DFT results

AM05 run on MnCo2Ga3 [P4/mmm], on the lattice of MnCo2Al3 finished: theoretical energy gap = 0.00 eV
HSE06 run on Mo3Co3Pt2 [Pmm2] finished: theoretical energy gap = 0.00 eV
optPBE-vdW run on CaCu [P63/mmc], on the lattice of SrCu finished: theoretical energy gap = 0.00 eV
HSE06+D3 run on Li2TeCl6 [P-31m], +4.5% uniaxial strain along [1-100] finished: theoretical energy gap = 3.49 eV
PBEsol run on PuFe2 [P6_3/mmc] finished: theoretical energy gap = 0.00 eV
LDA run on Sb2Se2Te [R-3m], +2% uniaxial strain along [11-20], other dimensions held finished: theoretical energy gap = 0.00 eV
DSH run on SrSO [Imm2], on the lattice of CaSO finished: theoretical energy gap = 3.82 eV
HISS run on In4GaN5 [I-4] finished: theoretical energy gap = 1.69 eV; vs expt.: Ga0.2In0.8N (alloy, P63mc): band gap = 0.98 eV (film, 10 K, photoluminescence)
r2SCAN+D3(BJ) run on SnGeSSe3 [P3m1], +0.8% biaxial strain in the (0001) plane finished: theoretical energy gap = 0.26 eV
HISS+SOC run on Sn6SSeTe4 [Cm], on the lattice of Pb6SSeTe4 finished: theoretical energy gap = 0.47 eV
PBEsol+DMFT run on MnNiZn6 [I4/mmm], at 12 GPa finished: theoretical energy gap = 0.00 eV
r2SCAN+D3(BJ)-ATM run on Ti2W10Al3Cu [Fmm2], +4.5% biaxial strain in the (001) plane finished: theoretical energy gap = 0.00 eV
PBEsol+SOC run on TiTaMo4 [Cmmm] finished: theoretical energy gap = 0.00 eV
LDA+U run on Cs2WI6 [Fm-3m] finished: theoretical energy gap = 0.00 eV
r2SCAN0 run on CO2 [Pbcn], -1.5% biaxial strain in the (100) plane finished: theoretical energy gap = 9.49 eV
r²SCAN run on Mg2CdS2Te [Cmc2_1] finished: theoretical energy gap = 2.75 eV